crystal & space group & system & observed & theory & remark & result \\
\hline
chalcopyrite GeP$_2$Zn & - & (001) surface plane, top layer a half-occupied layer of P, then ZnGe & - & r2SCAN & - & perpendicular relaxation of the outermost phosphorus atoms away from the slab's central plane 0.06 Å \\
CaAl2O4 & P21/c & Al on Ca's site, site 4e at 0.0 0.21 0.13 & - & r2SCAN with HSE06 band edges & - & full width at half maximum of the emission band at 300 K for hole capture at charge 0 0.84 eV \\
Cu6Zn3As4S12 & R3 & Cu vacancy, site 9b at 0.04 0.59 0, in the growth that favours it most & - & r2SCAN with HSE06 band edges & - & ΔE$_f$(q = 0) with the Fermi energy at the VBM 0.72 eV; ΔE$_f$(q = -1) with the Fermi energy at the VBM 0.79 eV \\
α-MnSe & - & - & MnSe (F-43m): band gap = 3.4 eV (film) & r2SCAN & - & calculated minimum direct band gap 2.02 eV \\
monoclinic Sc$_3$Se$_6$Y & P2$_1$/m & missing Sc atom (v$_{\mathrm{Sc}}$), Wyckoff 2e, x = 0.17, y = 0.25, z = 0.6 & - & r2SCAN with HSE06 band edges & further charges may be stable & charge-state transition level (1+/2-) referenced to the VBM 0.21 eV; charge-state transition level (1+/2-) under the CBM 0.96 eV; charge-state transition level (2-/3-) referenced to the VBM 0.34 eV; charge-state transition level (2-/3-) under the CBM 0.83 eV \\
trigonal NiS$_4$Ta$_2$ & P-3m1 & - & - & r2SCAN+rVV10 & - & total DOS at the Fermi energy calculated with SOC 0.20 per eV per atom; cohesive energy E$_c$ including the spin-orbit interaction 5.74 eV atom⁻¹ \\
ZnAlON & Pmc21 & Li on Zn's site & - & r2SCAN with HSE06 band edges & further charges may be stable & charge-state transition level (0/1-) referenced to the VBM 1.28 eV; charge-state transition level (0/1-) under the CBM 2.17 eV \\
rhombohedral BiSe$_3$Si & R-3 & O-on-Se substitution (O$_{\mathrm{Se}}$) & - & r2SCAN+rVV10 with HSE06 band edges & further charges may be stable & charge-state transition level (0/2-) referenced to the VBM 0.92 eV; charge-state transition level (0/2-) under the CBM 0.38 eV \\
hexagonal MnSn & P6/mmm & (0001) surface plane, top layer Mn$_3$Sn, then 2 Sn and, on the other side, top layer 2 Sn, then Mn$_3$Sn & - & r2SCAN & - & average surface energy 0.85 J/m2; directionally averaged mean tensile surface stress f 0.8 N/m \\
chalcopyrite As$_2$GeZn & - & C-on-As substitution (C$_{\mathrm{As}}$) & - & r2SCAN with HSE06 band edges & - & charge-state transition level (0/1-) referenced to the VBM 0.01 eV; charge-state transition level (0/1-) under the CBM 1.02 eV \\
B2 AlCo & Pm-3m & Al–Co exchange defect, charge: 0 & - & r2SCAN & - & ΔE for site exchange of a nearby atom pair 2.98 eV \\
SrAg$_{0.5}$Cu$_{0.5}$As & P6$_3$/mmc & random mixed crystal & - & HSE06 & - & calculated band gap bowing parameter -0.26 eV \\